Within r2SCAN meta-GGA, SrCu2O3 [Cmmm] (at 1.5 GPa) is found to have a V/N of 13.0 Å³/atom.

hexagonal Y2MnFeO6 [P-6m2] was studied in DFT (PBEsol) (remark: not the ground state), where its V/N equals 12.2 Å³/atom.

monoclinic Si5GeN8 [Pm] (-1.5% uniaxial strain along [100]) was studied in PET-MAD-S 1.6 (machine-learned potential), where its V/N equals 10.6 Å³/atom.

tetragonal Pb2Sn2SeTe3 [P4/mmm] was studied in MACE-MPA-0 (machine-learned potential), where its V/N equals 33.0 Å³/atom.

Within DFT (PBEsol), zinc-blende CdTe [F-43m] (-0.75% biaxial strain in the (001) plane) is found to have a V/N of 34.1 Å³/atom. In the lab, unstrained CdTe (F-43m) shows a volume of 34.01 Å³/atom (diffraction).

Within MACE-MPA-0 (machine-learned potential), rhombohedral LaPb2TaO6 [R-3] (R-3 order with 73% unlike pairs) is found to have a V/N of 16.0 Å³/atom.

Within DFT (PBE), rhombohedral Hg2SeTe [R3m] (at 6 GPa) is found to have a V/N of 30.0 Å³/atom.

Ca2TiVO6 [P4/mmm] (at 6 GPa) was studied in DFT (PBEsol), where its V/N equals 10.7 Å³/atom.

monoclinic Na3Fe3GeO8 [P2/m] was studied in DFT (PBEsol), where its V/N equals 10.8 Å³/atom.

orthorhombic CsSnClI2 [Pmmm] was studied in DFT (PBE), where its V/N equals 43.9 Å³/atom.

Within MACE-MPA-0 (machine-learned potential), orthorhombic Pt3Cu [Pmmm] (-2.4% uniaxial strain along [001]) is found to have a V/N of 14.7 Å³/atom.

Within revPBE+D3(BJ), hexagonal Al2SeS [P-6m2] is found to have a V/N of 21.9 Å³/atom.